Calculated properties

* YAgCuIn (F-43m): DFT-r2SCAN volume 19.6 Å³ per atom
* Fe5Si (C2/m), FM state: DFT (LDA) volume 10.4 Å³ per atom
* wurtzite indium monoarsenide, under uniaxial strain of +3% in the [0001] direction: optB88-vdW volume 30.0 Å³ per atom; vs experimental value: unstrained InAs (F-43m): volume = 27.79 Å³/atom (diffraction)
* K3Ag3SbAs (R3m), P = 6 GPa: DFT-HSE06 volume 25.4 Å³ per atom
* Li6TaBiO8 (Fmm2), under uniaxial strain of -3% in the [010] direction: PET-OMat-S+D3(BJ) (machine-learned potential) volume 9.5 Å³ per atom
* C2Si3 (Imma): DFT-PBEsol volume 12.1 Å³ per atom
* CdGa4As4Se (R3m), under uniaxial strain of +3% in the [11-20] direction: DFT-HSE06 volume 24.3 Å³ per atom
* W3VSe8 (P-6m2), ε_biax = -1.6% in the (10-10) plane: rev-vdW-DF2 volume 20.0 Å³ per atom
* TiV5 (Cmmm): WC volume 13.7 Å³ per atom
* Hf2IrSi2 (C2/m): DFT-r2SCAN volume 16.4 Å³ per atom
* Co3Pd2 (R-3m), FM state: DFT-r2SCAN volume 12.7 Å³ per atom
* Ti6Sn2As (P-62m): PET-MAD-S 1.6 (machine-learned potential) volume 17.9 Å³ per atom
* Lu3O (P6322): DFT-HSE06 volume 21.7 Å³ per atom
* Sc3CoGa3Ge2 (P-62m): PET-MAD-S 1.6 (machine-learned potential) volume 16.6 Å³ per atom
* MnWB (P4/mbm): HISS (remark: doubtful) volume 12.3 Å³ per atom
* TaMo2B2 (P4/mbm), ε_biax = +2.4% in the (001) plane: HISS volume 12.0 Å³ per atom
* Li2HgSiSe3Te (Cm): DFT-PBEsol volume 25.0 Å³ per atom
* Ta3VMoC5 (Cm): DFT-HSE06 volume 10.5 Å³ per atom
* BaB2O4 (R3c), -1% uniaxial strain along [0001]: DFT-PBEsol volume 13.5 Å³ per atom; vs experimental value: unstrained BaB2O4 (R3c): volume = 13.85 Å³/atom (173 K, diffraction)
* CSe2 (P42/mnm): optB86b-vdW volume 29.7 Å³ per atom
* Hf2SnS4Se2 (P3m1), P = 2 GPa: MACE-MPA-0+D3(BJ) (machine-learned potential) volume 21.7 Å³ per atom
* CsRhS2 (R-3m): DFT (LDA) volume 20.9 Å³ per atom
* Ba2Cu2AsSbF2 (P4mm): SevenNet-l3i5 (machine-learned potential) volume 22.4 Å³ per atom
* Zn2PN3 (Cmc21): DFT-r2SCAN volume 10.4 Å³ per atom
* Ba2FeF6 (I4/mmm), no spin: DFT-PBEsol volume 14.3 Å³ per atom
* Ni2CuSn (Fm-3m), under uniaxial strain of +2% in the [110] direction: DFT-r2SCAN volume 13.0 Å³ per atom; vs experimental value: unstrained Ni2CuSn (Fm-3m): volume = 13.05 Å³/atom (diffraction)
* CO2 (I-42d): DFT-r2SCAN volume 7.6 Å³ per atom; vs experimental value: CO2 (Pa-3): volume = 14.82 Å³/atom (150 K, diffraction)
* In2GaPAs2 (Imm2): DFT-PBEsol volume 25.3 Å³ per atom
* LaZnGa (P63/mmc): HISS volume 23.6 Å³ per atom
* α-tungsten monocarbide, under uniaxial strain of +1.2% in the [1-100] direction: DFT-HSE06 volume 10.4 Å³ per atom; vs experimental value: unstrained WC (P-6m2): volume = 10.38 Å³/atom (diffraction)
* WSn2S2Se4 (P3m1), P = 3 GPa: rev-vdW-DF2 volume 21.7 Å³ per atom
* LaAlCl6 (C2): PET-OMAD-S+D3(BJ) (machine-learned potential) volume 26.9 Å³ per atom